Calculated properties

Crystal & Space group & Case & measured & Method & Result \\
\hline
CoUGe3 & I4mm, tetragonal & - & - & r²SCAN & density 9.66 g/cm³; energy above competing phases 16 meV/atom; cohesive energy 4.68 eV/atom; states at Fermi level 0.41 per eV per atom \\
NV⁻ defect with three Sn atoms (one side, two back) in 3C-SiC strained by (+0.6, +0.6, 0)% & - & - & - & our DFT code (PBE, 216 sites) & zero-field splitting D 1050 MHz; rhombic splitting E 65.1 MHz \\
KThPt2 & Pmmn & - & - & r²SCAN & density 10.19 g/cm³; cohesive energy 5.37 eV/atom; states at Fermi level 0.387 per eV per atom \\
WSe2, doped with 10^20.6 cm⁻³ Nb, grown at 1100 °C with anion share 0.65 & - & - & - & VASP (PBEsol with hybrid band edges) & log10 of the holes per cm³ 20.60; log10 of the solubility per cm³ 20.86; supersaturation -0.171 eV \\
U2Ag2O7 & Imma, orthorhombic & - & - & r²SCAN & density 7.81 g/cm³; energy above competing phases 14 meV/atom; cohesive energy 5.70 eV/atom \\
In2Ge3Te3O18 & P321, trigonal & - & - & r²SCAN & density 6.62 g/cm³; energy above competing phases 201 meV/atom; cohesive energy 4.12 eV/atom \\
orthorhombic LaScO3 & Pnma & - & volume = 13.31 Å³/atom (diffraction) & r²SCAN & volume 13 Å³/atom \\
F|Si3|CH3 at −1% strain with 17×10¹² holes per cm² & - & - & - & VASP (PBE, rigid bands) & Stark shift of the gap 17 meV \\
Li2MgGeO4 (lithium magnesium germanate) & P21/c, monoclinic & - & - & r²SCAN & density 3.27 g/cm³; energy above competing phases 6 meV/atom; cohesive energy 4.86 eV/atom \\
H3C–Si–CH2–Si(O)(O)–NH2 dimers at −1% strain & - & - & - & GGA-PBE & strain and crowding energy 1.52 eV per dimer; ionisation energy 3.74 eV \\
Li3TaO4 (trilithium tantalate) & C2/m, monoclinic & - & - & r2SCAN+rVV10 & formation energy -2.7 eV/atom \\
Pd(100)|NiO|MgO & - & - & - & VASP (PBE+U) & work function 3.33 eV; ordering energy 42.4 meV; film's stress -10.8 N/m; work of separation 0.760 J/m² \\
alpha-lithium gallium oxide & - & - & - & DD-r2SCANH with spin-orbit coupling & excess of the least direct gap over the band gap by DD-r2SCANH 0.20 eV \\
hP12-WB2 & P63/mmc & - & - & r²SCAN & net magnetic moment 0.0 μB/atom \\
Li2PbO3 (lithium metaplumbate) & C2/c, monoclinic & - & - & a calculation of effective masses (r2SCAN on HSE06+D3's structure, without spin-orbit coupling) & hole mass in the lightest direction 0.75 mₑ; hole mass in the heaviest direction 4.01 mₑ; holes' distance to the next band at their edge 0.20 eV; electrons' least distance to the next band, among the states near their edge 3.73 eV; holes' least distance to the next band, among the states near their edge 0.02 eV \\
2H-copper scandium oxide & - & - & - & r²SCAN & formation energy -2.6 eV/atom \\
Be12Hf5Ba2 & R-3m, rhombohedral & - & - & r²SCAN & volume 17 Å³/atom \\
SrCsH3 & Pm-3m, cubic & element: H, temperature: 600, vacancies: 2 & - & PET-MAD corrected by r2SCAN, by classical dynamics & activation energy of H's diffusion with 2% of its sites empty, in dynamics under a potential corrected by DFT 0.38 eV \\
Ac3La & Pm-3m, cubic & - & - & GGA-PBE & net magnetic moment 0.0 μB/atom \\
Zr2ScPo4Te2 & C2/m, monoclinic & (001) surface & - & r2SCAN+rVV10 & surface energy 0.2 J/m2 \\
Sn2NiNb4Si & I4/mcm, tetragonal & - & - & r²SCAN & formation energy -0.4 eV/atom \\
tetragonal magnesium dihydride & - & - & - & HSE & computed least direct gap 5.79 eV \\
zinc-blende cadmium(II) telluride & F-43m, cubic & (210) surface & - & GGA-PBE & surface energy 0.4 J/m2 \\
L10 GaTi & P4/mmm, tetragonal & - & - & r2SCAN+rVV10 & net magnetic moment 0.0 μB/atom \\
Pt3Ti & P63/mmc, hexagonal & neutral missing Ti atom (v_Ti), Ti-rich conditions & - & r²SCAN & formation energy 4.3 eV \\
RhAs3 & Im-3 & - & - & r2SCAN+rVV10 & net magnetic moment 0.0 μB/atom \\
SrAl2S4 & P21 & - & - & an estimate of Eu²⁺'s light (r2SCAN+U ΔSCF and a learned potential's force constants) & estimated Stokes shift of Eu²⁺ 0.18 eV; estimated width of Eu²⁺'s emission band at 300 K 168 meV \\
MgHfIr2Sb2 & P-4m2 & - & - & r²SCAN & volume 21 Å³/atom \\
WS2 with 5% MoS2, doped with 10^20.6 cm⁻³ Nb, grown at 1100 °C with anion share 0.87 & - & - & - & HSE06 defect energies with mass action & log10 of the holes per cm³ 20.60; supersaturation -0.0717 eV \\
LaGeI & P-3m1, trigonal & - & - & r2SCAN+rVV10 & formation energy -1.3 eV/atom \\
SiTe (silicon monotelluride) & R3m, rhombohedral & - & - & optB88-vdW & formation energy 0.2 eV/atom \\
dimerized HO-Si(O)-O-Si-CH3 surface subjected to +0.5% strain & - & - & - & VASP (PBE, half hole) & O 1s shift 0.63 eV; Si 2p shift of the right atom 1.14 eV \\